Computed values

Q: What does DFT-r2SCAN give for Ni5Cu2Ga2 [C2/m]?
A: The volume per atom is 11.3 A^3/atom.

Q: What does DFT-r2SCAN give for trigonal LaAl2Si2 [P-3m1]?
A: The volume per atom is 21.8 A^3/atom.

Q: What does r2SCAN+rVV10 give for cubic Pr4As3 [I-43d]?
A: The volume per atom is 26.6 A^3/atom.

Q: What does DFT-r2SCAN give for orthorhombic Pr2O2(CO3) [Cmcm]?
A: The volume per atom is 14.0 A^3/atom.

Task: estimate the DFT-r2SCAN result for monoclinic Pd2Pt4Cu [C2/m].
Answer: volume per atom 14.7 A^3/atom

Task: estimate the DFT-r2SCAN result for monoclinic BaMg3Pt2 [C2/m].
Answer: volume per atom 23.3 A^3/atom

Q: What does r2SCAN+rVV10 give for Tl4Ag6S5 [P31m]?
A: The volume per atom is 24.5 A^3/atom.

Task: estimate the r2SCAN+rVV10 result for KSrBeCl5 [C2/c].
Answer: volume per atom 28.5 A^3/atom

Task: estimate the r2SCAN+rVV10 result for monoclinic Cs2PbThS4 [P2/m].
Answer: volume per atom 31.7 A^3/atom

Task: estimate the r2SCAN+rVV10 result for trigonal FePd2O6 [P-31m].
Answer: volume per atom 11.1 A^3/atom

Q: What does DFT-r2SCAN give for tetragonal YScNi2 [P4/mmm]?
A: The volume per atom is 17.3 A^3/atom.

Q: What does DFT-r2SCAN give for monoclinic ZnNpF6·3H2O [C2/c]?
A: The volume per atom is 9.7 A^3/atom.

Task: estimate the r2SCAN+rVV10 result for trigonal Cs3KMg2Cl8 [P-3m1].
Answer: volume per atom 33.4 A^3/atom

Q: What does DFT-r2SCAN give for CaZrO3 [Pbam]?
A: The volume per atom is 13.1 A^3/atom.
In the lab, CaZrO3 (Pm-3m) shows a volume of 12.99 Å³/atom (diffraction).

Task: estimate the r2SCAN+rVV10 result for C11H9F3N2O3 [P-1].
Answer: volume per atom 9.7 A^3/atom

Task: estimate the r2SCAN+rVV10 result for triclinic C12H16O7 [P-1].
Answer: volume per atom 8.7 A^3/atom

Task: estimate the DFT-r2SCAN result for Sc2Pd4GaAl [P4/mmm].
Answer: volume per atom 15.9 A^3/atom

Task: estimate the r2SCAN+rVV10 result for monoclinic Bi2AsSe [P2/c].
Answer: volume per atom 27.4 A^3/atom

Q: What does DFT-r2SCAN give for cubic ZrTaNbIr [F-43m]?
A: The volume per atom is 17.4 A^3/atom.

Q: What does DFT-r2SCAN give for monoclinic MgTi6S12 [C2/m]?
A: The volume per atom is 19.6 A^3/atom.

Task: estimate the r2SCAN+rVV10 result for monoclinic HgPtCl6 [C2/c].
Answer: volume per atom 23.9 A^3/atom

Task: estimate the r2SCAN+U result for monoclinic LiCe2TiO6 [P21/c].
Answer: volume per atom 11.8 A^3/atom

Q: What does r2SCAN+rVV10 give for monoclinic C12H16MgO8 [P21/c]?
A: The volume per atom is 8.7 A^3/atom.

Q: What does r2SCAN+rVV10 give for tetragonal AuGaI4 [I-4]?
A: The volume per atom is 37.1 A^3/atom.

Q: What does DFT-r2SCAN give for monoclinic TaVFe2Sb2 [Pm]?
A: The volume per atom is 16.8 A^3/atom.

Task: estimate the r2SCAN+U result for AgCrNpO6 [P-31c].
Answer: volume per atom 12.4 A^3/atom

Task: estimate the DFT-r2SCAN result for tetragonal SrAu4 [I4/mmm].
Answer: volume per atom 21.9 A^3/atom

Task: estimate the DFT-r2SCAN result for KLa2PtO5 [P4/mbm].
Answer: volume per atom 15.8 A^3/atom

Q: What does DFT-r2SCAN give for tetragonal Ta4Rh5As5 [I-4]?
A: The volume per atom is 18.5 A^3/atom.

Q: What does DFT-r2SCAN give for Ti2Co2In [Cmmm]?
A: The volume per atom is 15.5 A^3/atom.

Task: estimate the DFT-r2SCAN result for hexagonal Sc3CuAl3Si2 [P-62m].
Answer: volume per atom 16.7 A^3/atom

Task: estimate the r2SCAN+U result for rhombohedral La3PuO6 [R-3].
Answer: volume per atom 18.1 A^3/atom